First-principles data

C4H2N4S4 (space group C2/c), at 6 GPa
functional: r2SCAN+D3(BJ)-ATM
average volume per atom: 12 Å³/atom
measured: C4H2N4S4 (C2/c) at ambient pressure: volume 15.05 Å³/atom (291 K, diffraction)

Te (space group P3121), +1.2% uniaxial strain along [0001]
functional: PBEsol
remark: doubtful: it relaxed to a cell whose proportions differ from the given one's by over 8%
average volume per atom: 32 Å³/atom
measured: unstrained Te (P3121): volume 33.94 Å³/atom (diffraction)

Nb2W5 (space group R-3m), (11-20) biaxial strain, ε = +1%
functional: MACE-MPA-0 (machine-learned potential)
average volume per atom: 17 Å³/atom

NbRu2Li (space group Fm-3m)
functional: PET-OMat-S (machine-learned potential)
average volume per atom: 14 Å³/atom

La2MoWN6 (space group R3)
functional: r2SCAN
average volume per atom: 13 Å³/atom

PbInAlF6 (space group P312)
functional: vdW-DF-C09
average volume per atom: 17 Å³/atom

Si5GeSn4 (space group R3m)
functional: r2SCAN
average volume per atom: 26 Å³/atom

La6Bi3PTe2 (space group C2/m)
functional: PBEsol
average volume per atom: 33 Å³/atom

neon (Ne) (space group Im-3m)
functional: PBEsol+D3(BJ)
average volume per atom: 22 Å³/atom

Ga3Al5PAs7 (space group Pm), under uniaxial strain of +0.8% in the [001] direction
functional: PET-OMAD-S (machine-learned potential)
average volume per atom: 23 Å³/atom

copper germanium selenide (Cu2GeSe3) (space group Cm)
functional: r2SCAN
average volume per atom: 22 Å³/atom
measured: Cu2GeSe3 (Cc): volume 21.48 Å³/atom (293 K, diffraction)

Pb2CdSnTe4 (space group Cccm), under uniaxial strain of -0.8% in the [100] direction
functional: PET-OMat-S (machine-learned potential)
average volume per atom: 33 Å³/atom

CaPdAu (space group Imma)
functional: PBEsol
average volume per atom: 19 Å³/atom

Cu3Sn (space group P63/mmc), (11-20) biaxial strain, ε = -2.4%
functional: PET-MAD-S 1.6 (machine-learned potential)
average volume per atom: 14 Å³/atom
measured: unstrained Cu3Sn (Cmcm): volume 14.28 Å³/atom (293 K, diffraction)

dimanganese boride (Mn2B) (space group I4/mcm), under uniaxial strain of +1.5% in the [100] direction
functional: PBEsol
average volume per atom: 9 Å³/atom
measured: unstrained Mn2B (I4/mcm): volume 9.29 Å³/atom (diffraction)

Mg2Zn2SiGeO8 (space group Cm)
functional: PBEsol
average volume per atom: 11 Å³/atom

In4Al3N2P5 (space group R3m)
functional: GFN1-xTB (tight binding)
average volume per atom: 22 Å³/atom

vanadium ditelluride (VTe2) (space group R3m), at p = 1 GPa
functional: optPBE-vdW
average volume per atom: 26 Å³/atom
measured: VTe2 (C2/m) at ambient pressure: volume 24.47 Å³/atom (diffraction)

BaPdF5 (space group Immm), (001) biaxial strain, ε = +1%
functional: PBEsol
average volume per atom: 19 Å³/atom

Ta2TiNb3C6 (space group P3m1)
functional: r2SCAN
average volume per atom: 14 Å³/atom

Ti8Fe6IrPt (space group I4/mmm), (110) biaxial strain, ε = -3%
functional: HSE06
average volume per atom: 13 Å³/atom

CoNi4Si10 (space group C2/m)
functional: PET-OMat-S (machine-learned potential)
average volume per atom: 13 Å³/atom

In2SbAs (space group P-6m2), at 2 GPa
functional: r2SCAN
average volume per atom: 25 Å³/atom

Pb3CdSe4 (space group I4/mmm), I4mm site ordering
functional: PBEsol
average volume per atom: 27 Å³/atom

Ti2Ru2CoCuAl2 (space group I-4)
functional: r2SCAN
average volume per atom: 13 Å³/atom

TiTa2SiC4 (space group R3m)
functional: r2SCAN
average volume per atom: 10 Å³/atom

C4Cl2F6Te (space group C2/c)
functional: r2SCAN+D4
average volume per atom: 17 Å³/atom

calcium metavanadate (CaV2O6) (space group C2/m), (001) biaxial strain, ε = +1.2%
functional: PBEsol
average volume per atom: 15 Å³/atom

BaMgAgGa (space group R3m), at p = 1.5 GPa
functional: CHGNet 0.3.0 (machine-learned potential)
average volume per atom: 27 Å³/atom

Sc6Sn2C (space group P-3m1)
functional: r2SCAN
average volume per atom: 21 Å³/atom

Pb2ZnSnTe4 (space group P2/m)
functional: PBEsol
average volume per atom: 30 Å³/atom

NCl (space group Fm-3m)
functional: r2SCAN+rVV10
average volume per atom: 12 Å³/atom